Calculated properties

At the DFT (PBEsol) level, trigonal AlGeSb in No. 164 shows a cell volume per atom of 27.5 A^3/atom.
At the hybrid DFT (HSE06) level, tetragonal Nb9AsO25 in No. 85 (uniaxially strained by +3% along [110]) shows a cell volume per atom of 13.6 A^3/atom.
According to DFT (PBEsol), cubic V7AlN2 in No. 225 (remark: without LO-TO splitting) has an ω_max(Γ) of 730 cm⁻¹.
At the SevenNet-l3i5 (machine-learned potential) level, orthorhombic scandium(III) sulfide in No. 70 (biaxial ε_∥ = +2.4%, (001) plane) shows a cell volume per atom of 22.3 A^3/atom.
According to DFT (LDA), tetragonal lithium metaarsenite in No. 129 has a cell volume per atom of 10.7 A^3/atom.
Experimentally, InS (Pnnm) has an electron mass of 0.4 m_e (orthorhombic). At the DFT (r2SCAN) level, orthorhombic indium monosulfide in No. 58 shows an effective mass of electrons of 0.37 m0.
At the r²SCAN+D3(BJ) level, triclinic C20H16 in No. 2 (remark: doubtful: the cell isn't fully relaxed) shows an effective mass of electrons of 4.07 m0.
According to DFT (LDA), trigonal Hf2Au4Cd3 in No. 164 (remark: doubtful: it includes the strain energy of another functional's geometry) has a formation energy per atom of -0.35 eV per atom.
Measurements on Si (Fd-3m) find a volume of 20.02 Å³/atom (298 K, diffraction). According to GFN1-xTB (tight binding), β-tin Si in I41/amd has a cell volume per atom of 16.8 A^3/atom.
At the DFT (r2SCAN) level, trigonal CaTiSeO6 in No. 162 shows a volumetric mass density of 3.839 g/cm^3, a mean nearest-neighbour (NN) spacing of 1.951 angstrom, an a-axis lattice constant of 5.080 angstrom and a lattice parameter c of 10.18 angstrom.
According to hybrid DFT (HSE06), orthorhombic UWB4 in No. 65 (biaxial ε_∥ = +3%, (001) plane) (remark: doubtful) has a cell volume per atom of 11.0 A^3/atom.
According to DFT (r2SCAN), tetragonal SrCuMnGe2 in No. 119 (uniaxially strained by +3% along [001]) has a computed electronic band gap of 0.00 eV.
According to hybrid DFT (HSE06), tetragonal YAlO2S in No. 99 has a formation energy per atom of -2.98 eV per atom.
At the DFT (LDA) level, rhombohedral Ba2BiTaO6 in No. 148 (under +3.6% shear between [1-100] and [0001]) shows an effective mass of electrons of 0.47 m0.
According to DFT (r2SCAN), hexagonal LuIrAl in No. 189 (-3.6% (0001) biaxial strain, out-of-plane dimension fixed) has a softest optical mode frequency at q = 0 (negative if unstable) of 84.73 cm⁻¹.
According to hybrid DFT (HSE06), hexagonal Pd2Sn3 in No. 194 has a cell volume per atom of 21.4 A^3/atom.